crystal; space group; case; method; result; experimental value
tetragonal CsAlI4; I-4; -; PBEsol, harmonic; "lowest Γ-point optical phonon frequency (PBEsol, negative if imaginary) 18 cm-1; GGA-PBEsol frequency of the top Gamma-point phonon excluding the LO shift 330 cm-1; lowest phonon frequency at cell-doubling q-points (PBEsol, negative if imaginary) 8 cm-1; PBEsol minimum phonon frequency ω_min (negative if imaginary, otherwise set to 0) 0 cm-1; highest phonon frequency calculated with PBEsol 350 cm-1; average phonon frequency (PBEsol) 97 cm-1"; -
rhombohedral Tl3SbSe3; R3m; -; PBEsol, harmonic; "lowest Γ-point optical phonon frequency (PBEsol, negative if imaginary) 28 cm-1; GGA-PBEsol frequency of the top Gamma-point phonon excluding the LO shift 196 cm-1; lowest phonon frequency at cell-doubling q-points (PBEsol, negative if imaginary) 13 cm-1; PBEsol minimum phonon frequency ω_min (negative if imaginary, otherwise set to 0) 0 cm-1; highest phonon frequency calculated with PBEsol 211 cm-1; average phonon frequency (PBEsol) 80 cm-1"; -
LuNi4P2; P42/mnm; -; PBEsol, harmonic; "lowest Γ-point optical phonon frequency (PBEsol, negative if imaginary) 101 cm-1; GGA-PBEsol frequency of the top Gamma-point phonon excluding the LO shift 383 cm-1; lowest phonon frequency at cell-doubling q-points (PBEsol, negative if imaginary) 74 cm-1; PBEsol minimum phonon frequency ω_min (negative if imaginary, otherwise set to 0) 0 cm-1; highest phonon frequency calculated with PBEsol 405 cm-1; average phonon frequency (PBEsol) 224 cm-1"; -
hexagonal NaCuS; P6_3/mmc; -; PBEsol, harmonic; "lowest Γ-point optical phonon frequency (PBEsol, negative if imaginary) 62 cm-1; GGA-PBEsol frequency of the top Gamma-point phonon excluding the LO shift 283 cm-1; lowest phonon frequency at cell-doubling q-points (PBEsol, negative if imaginary) 41 cm-1; PBEsol minimum phonon frequency ω_min (negative if imaginary, otherwise set to 0) 0 cm-1; highest phonon frequency calculated with PBEsol 352 cm-1; average phonon frequency (PBEsol) 174 cm-1"; -
Ba3TiS5; I4/mcm; element: Ba; PBEsol, harmonic; "lowest Γ-point optical phonon frequency (PBEsol, negative if imaginary) 45 cm-1; GGA-PBEsol frequency of the top Gamma-point phonon excluding the LO shift 468 cm-1; lowest phonon frequency at cell-doubling q-points (PBEsol, negative if imaginary) 23 cm-1; PBEsol minimum phonon frequency ω_min (negative if imaginary, otherwise set to 0) 0 cm-1; highest phonon frequency calculated with PBEsol 493 cm-1; average phonon frequency (PBEsol) 168 cm-1"; -
monoclinic NiTeSe; C2/m; -; PBEsol, harmonic; "lowest Γ-point optical phonon frequency (PBEsol, negative if imaginary) 72 cm-1; GGA-PBEsol frequency of the top Gamma-point phonon excluding the LO shift 247 cm-1; lowest phonon frequency at cell-doubling q-points (PBEsol, negative if imaginary) 35 cm-1; PBEsol minimum phonon frequency ω_min (negative if imaginary, otherwise set to 0) 0 cm-1; highest phonon frequency calculated with PBEsol 250 cm-1; average phonon frequency (PBEsol) 150 cm-1"; -
tetragonal BaPa2O6; P4/mmm; -; PBEsol, harmonic; "lowest Γ-point optical phonon frequency (PBEsol, negative if imaginary) 73 cm-1; GGA-PBEsol frequency of the top Gamma-point phonon excluding the LO shift 728 cm-1; lowest phonon frequency at cell-doubling q-points (PBEsol, negative if imaginary) 23 cm-1; PBEsol minimum phonon frequency ω_min (negative if imaginary, otherwise set to 0) 0 cm-1; highest phonon frequency calculated with PBEsol 808 cm-1; average phonon frequency (PBEsol) 256 cm-1"; -
tetragonal LiTbMgHg4; I-4m2; -; PBEsol, harmonic; "lowest Γ-point optical phonon frequency (PBEsol, negative if imaginary) 35 cm-1; GGA-PBEsol frequency of the top Gamma-point phonon excluding the LO shift 413 cm-1; lowest phonon frequency at cell-doubling q-points (PBEsol, negative if imaginary) 29 cm-1; PBEsol minimum phonon frequency ω_min (negative if imaginary, otherwise set to 0) 0 cm-1; highest phonon frequency calculated with PBEsol 413 cm-1; average phonon frequency (PBEsol) 123 cm-1"; -
orthorhombic BaCu2S2; Fmmm; -; PBEsol, harmonic; "lowest Γ-point optical phonon frequency (PBEsol, negative if imaginary) 8 cm-1; GGA-PBEsol frequency of the top Gamma-point phonon excluding the LO shift 390 cm-1; lowest phonon frequency at cell-doubling q-points (PBEsol, negative if imaginary) -11 cm-1; PBEsol minimum phonon frequency ω_min (negative if imaginary, otherwise set to 0) -11 cm-1; highest phonon frequency calculated with PBEsol 415 cm-1"; -
cubic In2TiCl6; Fm-3m; -; PBEsol, harmonic; "lowest Γ-point optical phonon frequency (PBEsol, negative if imaginary) -40 cm-1; GGA-PBEsol frequency of the top Gamma-point phonon excluding the LO shift 332 cm-1; lowest phonon frequency at cell-doubling q-points (PBEsol, negative if imaginary) -40 cm-1; PBEsol minimum phonon frequency ω_min (negative if imaginary, otherwise set to 0) -40 cm-1; highest phonon frequency calculated with PBEsol 373 cm-1"; -
tetragonal MgRhGe; P4/nmm; -; PBEsol, harmonic; "lowest Γ-point optical phonon frequency (PBEsol, negative if imaginary) 137 cm-1; GGA-PBEsol frequency of the top Gamma-point phonon excluding the LO shift 290 cm-1; lowest phonon frequency at cell-doubling q-points (PBEsol, negative if imaginary) 38 cm-1; PBEsol minimum phonon frequency ω_min (negative if imaginary, otherwise set to 0) 0 cm-1; highest phonon frequency calculated with PBEsol 290 cm-1; average phonon frequency (PBEsol) 182 cm-1"; -
cubic K2NiH6; Fm-3m; -; PBEsol, harmonic; "lowest Γ-point optical phonon frequency (PBEsol, negative if imaginary) 120 cm-1; GGA-PBEsol frequency of the top Gamma-point phonon excluding the LO shift 1958 cm-1; lowest phonon frequency at cell-doubling q-points (PBEsol, negative if imaginary) 61 cm-1; PBEsol minimum phonon frequency ω_min (negative if imaginary, otherwise set to 0) 0 cm-1; highest phonon frequency calculated with PBEsol 1961 cm-1; average phonon frequency (PBEsol) 740 cm-1"; -
tetragonal LiScHfO4; I-4m2; -; PBEsol, harmonic; "lowest Γ-point optical phonon frequency (PBEsol, negative if imaginary) 159 cm-1; GGA-PBEsol frequency of the top Gamma-point phonon excluding the LO shift 577 cm-1; lowest phonon frequency at cell-doubling q-points (PBEsol, negative if imaginary) 72 cm-1; PBEsol minimum phonon frequency ω_min (negative if imaginary, otherwise set to 0) 0 cm-1; highest phonon frequency calculated with PBEsol 782 cm-1; average phonon frequency (PBEsol) 355 cm-1"; -
PON; I-4m2; -; PBEsol, harmonic; "lowest Γ-point optical phonon frequency (PBEsol, negative if imaginary) 29 cm-1; GGA-PBEsol frequency of the top Gamma-point phonon excluding the LO shift 1323 cm-1; lowest phonon frequency at cell-doubling q-points (PBEsol, negative if imaginary) 66 cm-1; PBEsol minimum phonon frequency ω_min (negative if imaginary, otherwise set to 0) 0 cm-1; highest phonon frequency calculated with PBEsol 1464 cm-1; average phonon frequency (PBEsol) 596 cm-1"; -
hexagonal LiSnF3; P6_3mc; -; PBEsol, harmonic; "lowest Γ-point optical phonon frequency (PBEsol, negative if imaginary) 63 cm-1; GGA-PBEsol frequency of the top Gamma-point phonon excluding the LO shift 535 cm-1; lowest phonon frequency at cell-doubling q-points (PBEsol, negative if imaginary) 47 cm-1; PBEsol minimum phonon frequency ω_min (negative if imaginary, otherwise set to 0) 0 cm-1; highest phonon frequency calculated with PBEsol 535 cm-1; average phonon frequency (PBEsol) 231 cm-1"; -
tetragonal CsIBr; I4/mmm; -; PBEsol, harmonic; "lowest Γ-point optical phonon frequency (PBEsol, negative if imaginary) 16 cm-1; GGA-PBEsol frequency of the top Gamma-point phonon excluding the LO shift 175 cm-1; lowest phonon frequency at cell-doubling q-points (PBEsol, negative if imaginary) 6 cm-1; PBEsol minimum phonon frequency ω_min (negative if imaginary, otherwise set to 0) 0 cm-1; highest phonon frequency calculated with PBEsol 176 cm-1; average phonon frequency (PBEsol) 62 cm-1"; -
hexagonal RbPdSn3; P6_3/mmc; -; PBEsol, harmonic; "lowest Γ-point optical phonon frequency (PBEsol, negative if imaginary) 39 cm-1; GGA-PBEsol frequency of the top Gamma-point phonon excluding the LO shift 168 cm-1; lowest phonon frequency at cell-doubling q-points (PBEsol, negative if imaginary) -26 cm-1; PBEsol minimum phonon frequency ω_min (negative if imaginary, otherwise set to 0) -26 cm-1; highest phonon frequency calculated with PBEsol 171 cm-1"; -
hexagonal Zr9Be8Si4Te3; P-62m; -; PBEsol, harmonic; "lowest Γ-point optical phonon frequency (PBEsol, negative if imaginary) 115 cm-1; GGA-PBEsol frequency of the top Gamma-point phonon excluding the LO shift 701 cm-1; lowest phonon frequency at cell-doubling q-points (PBEsol, negative if imaginary) 66 cm-1; PBEsol minimum phonon frequency ω_min (negative if imaginary, otherwise set to 0) 0 cm-1; highest phonon frequency calculated with PBEsol 701 cm-1; average phonon frequency (PBEsol) 310 cm-1"; -
RbAuBr3Cl; Pc; -; PBEsol, harmonic; "lowest Γ-point optical phonon frequency (PBEsol, negative if imaginary) 22 cm-1; GGA-PBEsol frequency of the top Gamma-point phonon excluding the LO shift 328 cm-1; lowest phonon frequency at cell-doubling q-points (PBEsol, negative if imaginary) 13 cm-1; PBEsol minimum phonon frequency ω_min (negative if imaginary, otherwise set to 0) 0 cm-1; highest phonon frequency calculated with PBEsol 332 cm-1; average phonon frequency (PBEsol) 107 cm-1"; -
trigonal BaBi2Sb; P3_121; -; PBEsol, harmonic; "lowest Γ-point optical phonon frequency (PBEsol, negative if imaginary) 23 cm-1; GGA-PBEsol frequency of the top Gamma-point phonon excluding the LO shift 121 cm-1; lowest phonon frequency at cell-doubling q-points (PBEsol, negative if imaginary) -3 cm-1; highest phonon frequency calculated with PBEsol 122 cm-1"; -
hexagonal ThRuP; P6_3/mmc; -; PBEsol, harmonic; "lowest Γ-point optical phonon frequency (PBEsol, negative if imaginary) 75 cm-1; GGA-PBEsol frequency of the top Gamma-point phonon excluding the LO shift 340 cm-1; lowest phonon frequency at cell-doubling q-points (PBEsol, negative if imaginary) -70 cm-1; PBEsol minimum phonon frequency ω_min (negative if imaginary, otherwise set to 0) -70 cm-1; highest phonon frequency calculated with PBEsol 356 cm-1"; -
monoclinic Al2B2P2O11; C2; -; PBEsol, harmonic; "lowest Γ-point optical phonon frequency (PBEsol, negative if imaginary) 37 cm-1; GGA-PBEsol frequency of the top Gamma-point phonon excluding the LO shift 1505 cm-1; lowest phonon frequency at cell-doubling q-points (PBEsol, negative if imaginary) 13 cm-1; PBEsol minimum phonon frequency ω_min (negative if imaginary, otherwise set to 0) 0 cm-1; highest phonon frequency calculated with PBEsol 1530 cm-1; average phonon frequency (PBEsol) 577 cm-1"; -
monoclinic RuOsTe4; P2/m; -; PBEsol, harmonic; "lowest Γ-point optical phonon frequency (PBEsol, negative if imaginary) 97 cm-1; GGA-PBEsol frequency of the top Gamma-point phonon excluding the LO shift 235 cm-1; lowest phonon frequency at cell-doubling q-points (PBEsol, negative if imaginary) 56 cm-1; PBEsol minimum phonon frequency ω_min (negative if imaginary, otherwise set to 0) 0 cm-1; highest phonon frequency calculated with PBEsol 264 cm-1; average phonon frequency (PBEsol) 163 cm-1"; -
monoclinic Y4AsP2; C2/c; -; PBEsol, harmonic; "lowest Γ-point optical phonon frequency (PBEsol, negative if imaginary) 86 cm-1; GGA-PBEsol frequency of the top Gamma-point phonon excluding the LO shift 313 cm-1; lowest phonon frequency at cell-doubling q-points (PBEsol, negative if imaginary) 51 cm-1; PBEsol minimum phonon frequency ω_min (negative if imaginary, otherwise set to 0) 0 cm-1; highest phonon frequency calculated with PBEsol 313 cm-1; average phonon frequency (PBEsol) 184 cm-1"; -
Mg2Zr6Pt; I4/mmm; -; PBEsol, harmonic; "lowest Γ-point optical phonon frequency (PBEsol, negative if imaginary) 40 cm-1; GGA-PBEsol frequency of the top Gamma-point phonon excluding the LO shift 218 cm-1; lowest phonon frequency at cell-doubling q-points (PBEsol, negative if imaginary) -57 cm-1; PBEsol minimum phonon frequency ω_min (negative if imaginary, otherwise set to 0) -57 cm-1; highest phonon frequency calculated with PBEsol 240 cm-1"; -
rhombohedral NaCaAgC4; R3m; -; PBEsol, harmonic; "lowest Γ-point optical phonon frequency (PBEsol, negative if imaginary) 58 cm-1; GGA-PBEsol frequency of the top Gamma-point phonon excluding the LO shift 1943 cm-1; lowest phonon frequency at cell-doubling q-points (PBEsol, negative if imaginary) 8 cm-1; PBEsol minimum phonon frequency ω_min (negative if imaginary, otherwise set to 0) 0 cm-1; highest phonon frequency calculated with PBEsol 1945 cm-1; average phonon frequency (PBEsol) 389 cm-1"; -
celestine (SrSO4); -; -; PBEsol, harmonic; "lowest Γ-point optical phonon frequency (PBEsol, negative if imaginary) -35 cm-1; GGA-PBEsol frequency of the top Gamma-point phonon excluding the LO shift 1219 cm-1; lowest phonon frequency at cell-doubling q-points (PBEsol, negative if imaginary) -17 cm-1; PBEsol minimum phonon frequency ω_min (negative if imaginary, otherwise set to 0) -35 cm-1; highest phonon frequency calculated with PBEsol 1237 cm-1"; highest zone-centre phonon = 1190 cm⁻¹ (295 K, Raman spectroscopy)
tetragonal NaCaNi4As4; P4/nmm; element: Ni; PBEsol, harmonic; "lowest Γ-point optical phonon frequency (PBEsol, negative if imaginary) 35 cm-1; GGA-PBEsol frequency of the top Gamma-point phonon excluding the LO shift 255 cm-1; lowest phonon frequency at cell-doubling q-points (PBEsol, negative if imaginary) 18 cm-1; PBEsol minimum phonon frequency ω_min (negative if imaginary, otherwise set to 0) 0 cm-1; highest phonon frequency calculated with PBEsol 255 cm-1; average phonon frequency (PBEsol) 167 cm-1"; -
hexagonal KLuHgF6; P-6; -; PBEsol, harmonic; "lowest Γ-point optical phonon frequency (PBEsol, negative if imaginary) 64 cm-1; GGA-PBEsol frequency of the top Gamma-point phonon excluding the LO shift 445 cm-1; lowest phonon frequency at cell-doubling q-points (PBEsol, negative if imaginary) 40 cm-1; PBEsol minimum phonon frequency ω_min (negative if imaginary, otherwise set to 0) 0 cm-1; highest phonon frequency calculated with PBEsol 452 cm-1; average phonon frequency (PBEsol) 218 cm-1"; -
tetragonal KAuS2; P4/mbm; element: K; PBEsol, harmonic; "lowest Γ-point optical phonon frequency (PBEsol, negative if imaginary) 22 cm-1; GGA-PBEsol frequency of the top Gamma-point phonon excluding the LO shift 328 cm-1; lowest phonon frequency at cell-doubling q-points (PBEsol, negative if imaginary) 21 cm-1; PBEsol minimum phonon frequency ω_min (negative if imaginary, otherwise set to 0) 0 cm-1; highest phonon frequency calculated with PBEsol 357 cm-1; average phonon frequency (PBEsol) 175 cm-1"; -
tetragonal TiSiAs; P4/nmm; -; PBEsol, harmonic; "lowest Γ-point optical phonon frequency (PBEsol, negative if imaginary) 121 cm-1; GGA-PBEsol frequency of the top Gamma-point phonon excluding the LO shift 411 cm-1; lowest phonon frequency at cell-doubling q-points (PBEsol, negative if imaginary) 77 cm-1; PBEsol minimum phonon frequency ω_min (negative if imaginary, otherwise set to 0) 0 cm-1; highest phonon frequency calculated with PBEsol 452 cm-1; average phonon frequency (PBEsol) 242 cm-1"; -
tetragonal Na2AgSbS4; I-4; -; PBEsol, harmonic; "lowest Γ-point optical phonon frequency (PBEsol, negative if imaginary) 38 cm-1; GGA-PBEsol frequency of the top Gamma-point phonon excluding the LO shift 357 cm-1; lowest phonon frequency at cell-doubling q-points (PBEsol, negative if imaginary) -12 cm-1; PBEsol minimum phonon frequency ω_min (negative if imaginary, otherwise set to 0) -18 cm-1; highest phonon frequency calculated with PBEsol 374 cm-1"; -